First-principles data

compound  space group  system  lab value  theory  result
Cu  Fm-3m  +2% axial strain in the [001] direction  -  DFT-HSE06  mean density of states in a window of roughly ±0.2 eV centred on EF 0.224 states/eV per atom; average Fermi velocity 14.52 10⁵ m/s
YSc3In4  I4/mmm  -  -  DFT-HSE06  mean density of states in a window of roughly ±0.2 eV centred on EF 0.645 states/eV per atom
FeRh2In  P4/mmm  -  -  r2SCAN+SOC  mean density of states in a window of roughly ±0.2 eV centred on EF 0.586 states/eV per atom; largest on-site spin moment 3.417 Bohr magnetons; maximum absolute site-resolved orbital moment m_orb 0.044 Bohr magnetons
RuNi2Cu  P-6m2  -0.5% biaxial strain in the (11-20) plane  -  HSE03  mean density of states in a window of roughly ±0.2 eV centred on EF 0.684 states/eV per atom; average Fermi velocity 4.850 10⁵ m/s; total energy per atom referenced to zero strain 0.609 meV atom⁻¹; ⟨σ∥⟩ (tension positive) -1.757 GPa
Zr2Ru3PtSi3  Amm2  -  -  WC  mean density of states in a window of roughly ±0.2 eV centred on EF 0.610 states/eV per atom
CaCuRuGe2  I-4m2  -  -  DFT-PBEsol  mean density of states in a window of roughly ±0.2 eV centred on EF 0.580 states/eV per atom; Hill shear modulus 44.40 GPa; Young's modulus E in the Hill approximation 116.2 GPa; elastic constant C11 147.8 GPa; elastic constant C12 60.96 GPa; elastic constant C13 86.20 GPa
L12 Fe3Ga  Pm-3m  +2% biaxial strain in the (001) plane  unstrained Fe3Ga (Fm-3m): ordered moment = 1.7 μB (for Fe)  DFT-PBEsol  mean density of states in a window of roughly ±0.2 eV centred on EF 0.523 states/eV per atom; average Fermi velocity 2.735 10⁵ m/s; degree of spin polarisation around EF -11.22 %; largest on-site spin moment 2.393 Bohr magnetons; total energy per atom referenced to zero strain 2.070 meV atom⁻¹; ⟨σ∥⟩ (tension positive) 1.435 GPa
Ti5Ru  Cmmm  +1% axial strain in the [100] direction  -  DFT-r2SCAN  mean density of states in a window of roughly ±0.2 eV centred on EF 1.118 states/eV per atom; total energy per atom referenced to zero strain 0.912 meV atom⁻¹; σ_uniaxial (tensile > 0) 1.802 GPa
rock-salt AlAs  Fm-3m  -  -  PBEsol+SOC  mean density of states in a window of roughly ±0.2 eV centred on EF 0.394 states/eV per atom; average Fermi velocity 7.336 10⁵ m/s
InAlPSb  R3m  -2.4% (0001) biaxial strain  -  SCAN  mean density of states in a window of roughly ±0.2 eV centred on EF 0.094 states/eV per atom
GaAl2N2As  Cm  on the lattice of GaAl2N2P  -  DFT (LDA)  mean density of states in a window of roughly ±0.2 eV centred on EF 0.069 states/eV per atom
D019 Fe3Sn  -  +0.5% axial strain in the [1-100] direction  unstrained Fe3Sn (P63/mmc): ordered moment = 2.2 μB (for Fe, saturation magnetisation)  BLYP  mean density of states in a window of roughly ±0.2 eV centred on EF 0.617 states/eV per atom; degree of spin polarisation around EF -8.93 %; largest on-site spin moment 2.386 Bohr magnetons